Simulation summary

We ran r2SCAN on LiLa2CCl2 [P-3m1] and found that its formation energy per atom is -1.52 eV per atom.

We ran PBE on ThSi2-type BaGe2 [I41/amd] and found that its net magnetization is 0.00 Bohr magnetons per atom.

When BeAl₂S₄ [Fd3̄m] is calculated with r2SCAN+rVV10, the atomic volume is 16.3 Å³/atom.

We ran r2SCAN on cubic antiperovskite Ca₃GeO [Pm3̄m] and found that its formation energy per atom is -1.74 eV per atom.

When Ce4B3C4 [P2/m] is calculated with r2SCAN+rVV10, the formation energy per atom is -0.51 eV per atom.

We ran HSE06 on Rb₃TaS₄ [P4̄2₁c] and found that its calculated E_gap is 3.66 eV.

We ran r2SCAN on Ba3CaTb8Pd4O20 [Fdd2] (remark: 4f levels left out) and found that its calculated E_gap is 2.59 eV.

When CoSbS (Pmn21) is measured, the volume is 17.15 Å³/atom (diffraction). We ran r2SCAN+rVV10 on costibite CoSbS [Pmn21] and found that its atomic volume is 16.8 Å³/atom.

We ran our DFT code (PBEsol) on Si: the Si(001) surface with 4 O added, structure 0f8189 and found that its energy relative to the starting structure is -2.12 eV.

When RaCu [R-3m] is calculated with r2SCAN+rVV10, the formation energy per atom is 0.05 eV per atom.

We ran HSE06, with the vacuum from r2SCAN+rVV10 on a (0 0 1) slab of Li₄TiS₄ [I4̄2m] and found that its HSE06 depth of the valence band maximum below the vacuum level is 7.91 eV and its EA (HSE06, most stable surface) is 4.46 eV.

We ran r2SCAN+rVV10 on KPdAs [P4/nmm] and found that its atomic volume is 23.9 Å³/atom.

We ran PBE on the (103) surface of KCu2S2 [I4/mmm] and found that its specific surface energy is 0.24 J/m^2.

We ran r2SCAN+D4 on Li₂P₂S₆ [C2/m] and found that its calculated E_gap is 2.10 eV.

When barium carbodiimide (BaCN₂) [R3̄m] is calculated with HSE06, the calculated E_gap is 4.04 eV.

When the (110) surface of Ca3SiO [Pm-3m] is calculated with PBE, the specific surface energy is 0.74 J/m^2.

We ran VASP (PBEsol with hybrid band edges) on GaSe doped to 10^18.7 cm⁻³ with zinc, grown at 900 °C in 10^0 bar of hydrogen with the anion chemical potential a fraction 1 of the way from the anion-poor to the anion-rich limit, and subsequently annealed at 600 °C and found that its log10 hole carrier concentration (cm-3) is 16.14, its log10 of the number of compensating elementary charges per cm³ is 17.98 and its supersaturation Δμ is 0.239 eV.

When CsTh₂N₃ [P3̄m1] is calculated with r2SCAN+rVV10, the net magnetization is 0.00 Bohr magnetons per atom.

When ZnTe + 25% CdTe (dopants: Cu 10^17.5/cm³ and In 10^16.3/cm³, growth conditions: 900 °C and anion share 0.3) is calculated with VASP (PBEsol) (remark: in holes, at the solubility limit), the log₁₀ of the upper limit on doping in cm⁻³ is 19.58.

When SiC: 4H-SiC with 4 C and 1 H added, structure 6c70ca is calculated with our DFT code (PBEsol), the energy relative to the starting structure is -0.33 eV.

We ran r2SCAN on TiNiGe [Pnma] and found that its atomic volume is 13.7 Å³/atom.

When Cs₂SnCl₄ [Aea2] is calculated with r2SCAN+rVV10, the atomic volume is 37.0 Å³/atom.

When Ba₃MgAl₈ [P4/mmm] is calculated with r2SCAN, the max. atomic moment is 0.11 μ_B, the magnetization is 0.04 T and the abs(P(EF)) is 21 %.

We ran our DFT code (PBEsol) on BN: monolayer hexagonal BN with 1 Al and 4 C added, and 1 B removed, structure 0e6c6d and found that its energy relative to the starting structure is 1.09 eV.

We ran r2SCAN+rVV10 on NiPdO₄ [P2/c] and found that its net magnetization is 0.00 Bohr magnetons per atom.

When threefold-coordinated F adjacent to two Sc atoms in 3 nm HfO₂ on 1 nm SiO₂ with a +0.2 V dipole is calculated with VASP (PBEsol, Makov-Payne), the E_bind is 0.825 eV, the log10 Vt shift (mV) is -0.653, the base-10 logarithm of the gate leakage current density in A·cm⁻² is -3.04 and the base-10 logarithm of the telegraph noise in µV is 2.18.

We ran r2SCAN+rVV10 on CsYbP [P4/nmm] and found that its formation energy per atom is -1.00 eV per atom.

When ordered NbSe₀.₅S₁.₅ [Pm] is calculated with r2SCAN+rVV10, the exfoliation energy is 22.0 meV Å⁻².

We ran r2SCAN on Tl₃AsSe₄ [I4̄3m] and found that its atomic volume is 31.0 Å³/atom.

When NaReN₂ [P6₃/mmc] is calculated with r2SCAN, the incompressibility is 198 GPa.

We ran our DFT code (PBE) on the (0001) surface of osmium strained by +1% and held at 400 °C under a pressure of 10000 Pa (remark: counted from water less hydrogen) and found that its ΔE_O is -0.13 eV.

When CsAu4Sn5 [P-6m2] is calculated with PBE, the mass per unit volume is 8.86 g/cm^3, the ΔE vs. competing phases is 30 meV per atom, the crystal binding energy relative to isolated atoms is 3.08 eV per atom and the density of states at the Fermi level is 0.37 per eV per atom.